Computed values

| Crystal | Space group | Case | measured | Functional | Remark | Result |
|---|---|---|---|---|---|---|
| Ti4CN3 | Cmmm | ε_biax = +0.8% in the (010) plane | - | GFN1-xTB (tight binding) | - | volume 9.5 Å³ per atom |
| Hf2ScCsO6 | Amm2 | - | - | MACE-MPA-0+D3(BJ) (machine-learned potential) | - | bulk modulus 136 GPa |
| SnSe2 | Pa-3 | - | - | GGA-PBE | doubtful: the cell is unstable against strain in DFT | elastic constant C11 39.93 GPa; elastic constant C12 49.72 GPa; elastic constant C44 15.84 GPa; shear modulus (Hill average) 3.85 GPa; Young's modulus (Hill average) 11.15 GPa; Poisson's ratio (Hill average) 0.447 |
| Cu6TaTi | Pmm2 | - | - | r²SCAN | - | volume 12.9 Å³ per atom |
| VHfN2 | Imm2 | - | - | PET-OMat-S (machine-learned potential) | - | volume 10.3 Å³ per atom |
| alpha-SnS | Pnma | +2.4% biaxial strain in the (100) plane, other dimensions held | unstrained SnS (orthorhombic, Pnma): smallest direct gap 1.3 eV (bulk) | rVV10 | - | computed smallest direct gap 1.236 eV |
| NbCoSn | F-43m | -0.75% biaxial strain in the (001) plane | - | GW (G₀W₀@PBE) | - | computed smallest direct gap 1.635 eV |
| GaIn2Se2S | - | two-dimensional crystal, uniaxial ε = -1.5% along the shortest lattice translation | - | HSE06@PBE | - | computed band gap 2.41 eV |
| Pb6SeTe5 | C2/m | - | - | PET-OMAD-S (machine-learned potential) | - | formation energy -0.39 eV per atom |
| Bi4Mg4CaBa | P2/m | - | - | GGA-PBEsol | - | formation energy -0.60 eV per atom |
| SnAuZnLi | F-43m | at a pressure of 1.5 GPa | - | GGA-PBEsol | - | volume 16.9 Å³ per atom |
| Mg6LaPd | Amm2 | at 1.5 GPa | - | PW91 | - | computed band gap 0.00 eV |
| AlGaIn2N4 | P3m1 | - | - | PBE0@PBE | - | computed smallest direct gap 1.775 eV |
| CdAu | Pm-3m | in the AuZn lattice | - | LDA (VWN) | doubtful | mean Fermi velocity 15.91 10⁵ m/s |
| Hf3Zr2C2N3 | Cm | -3% biaxial strain in the (100) plane | - | PET-OMAD-S (machine-learned potential) | - | energy relative to the unstrained cell 33.63 meV/atom; mean in-plane stress, positive in tension -15.69 GPa |
| Sn3VS6Se2 | P2/m | (001) biaxial strain, ε_∥ = +1.6%, ε_⊥ = 0 | - | LDA | - | magnetic moment 0.06 μB per atom |
| hcp Rh | P63/mmc | +1% uniaxial strain along [0001] | unstrained Rh (Fm-3m): volume 13.75 Å³/atom (diffraction) | r²SCAN | - | volume 13.9 Å³ per atom |
| hcp Sr | - | - | Sr (α (A1), Fm-3m): shear modulus 6.03 GPa (298 K), Young's modulus 15.7 GPa (298 K), Poisson's ratio 0.28 (298 K); Sr (α (Cu type, fcc), Fm-3m): longitudinal speed of sound 2780 m/s | GGA-PBEsol | - | density of states within about 0.2 eV of the Fermi level 1.530 states/eV per atom; shear modulus (Hill average) 6.75 GPa; Young's modulus (Hill average) 17.11 GPa; energy relative to the fcc structure 11.68 meV/atom; Poisson's ratio (Hill average) 0.268; longitudinal speed of sound in a polycrystal 2.765 km/s |
| ScLuIn2O6 | P-3m1 | at 5 GPa | - | PET-OMat-S (machine-learned potential) | - | volume 13.2 Å³ per atom |
| WZrGe | Ima2 | - | - | RPBE | - | density of states within about 0.2 eV of the Fermi level 0.600 states/eV per atom |
| CoCl2 | - | two-dimensional crystal, uniaxial ε = +0.75% along the shortest lattice translation | - | SevenNet-0 (machine-learned potential) | - | energy relative to the unstrained cell 0.229 meV/atom; uniaxial stress, positive in tension 0.270 N/m |
| Co8NbTaTi2 | P3m1 | - | - | PET-OMat-S (machine-learned potential) | - | shear modulus (Hill average) 89.04 GPa; Young's modulus (Hill average) 230.7 GPa; elastic constant C11 342.0 GPa; elastic constant C12 125.9 GPa; elastic constant C13 107.6 GPa; elastic constant C33 324.9 GPa |
| NbAs2 | I4/mmm | - | NbAs2 (C2/m): band gap 0 eV (a metal, no gap) | vdW-DF-C09 | - | computed band gap 0.00 eV |
| Ga3SbAs2 | P3m1 | - | - | PET-OMAD-S (machine-learned potential) | without LO-TO splitting | highest zone-center phonon 251 cm⁻¹ |